Within MACE-MPA-0 (machine-learned potential), platinum diphosphide (C2/c) is found to have a volume of 17.0 Å³/atom. Experimentally, PtP2 (Pa-3) has a volume of 15.40 Å³/atom (diffraction).
Within optB88-vdW, body-centered cubic potassium is found to have a bulk modulus of 5 GPa. Experiment gives it a bulk modulus of 3.2 GPa (isothermal).
rhombohedral germanium telluride was studied in PET-OMat-S (machine-learned potential) (remark: without LO-TO splitting), where its highest zone-center phonon equals 148 cm-1. Measurements on it find a highest zone-centre phonon of 122 cm⁻¹ (rhombohedral, A1 mode, Raman).
ordered Si1.5Ge0.5C (Imm2) ([100] axis strained uniaxially by -0.8%) was studied in PBEsol, where its volume equals 13.0 Å³/atom.
Within PBE, gallium yttrium nitride (GaYN2) (P3m1) is found to have an electron effective mass of 0.13 m_e.
Within MACE-MPA-0 (machine-learned potential), ordered AlP0.5As0.5 (R-3m) is found to have a lowest optical phonon at the zone centre (negative if imaginary) of 113.8 cm⁻¹.
α-zinc orthovanadate was studied in PBE+U, where its largest spin moment on one atom equals 0.000 μB.
gallium aluminum antimonide (GaAl2Sb3) (Cc) was studied in LDA (remark: doubtful: it includes the strain energy of another functional's geometry), where its energy relative to the Cm order equals 0.134 meV/atom.